DFT results

With PBEsol, we obtain for K2Te3 (space group Pnma, #62) ((001) in-plane biaxial strain of +0.75%) a volume per atom of 36 Å3/atom. Measurements on unstrained K2Te3 (Pnma) find a volume of 38.32 Å³/atom (diffraction).
Calculations on InGaO3 (space group C2/m, #12) with r2SCAN yield a volume per atom of 12 Å3/atom. Experimentally, InGaO3 (P63/mmc) has a volume of 11.42 Å³/atom (diffraction).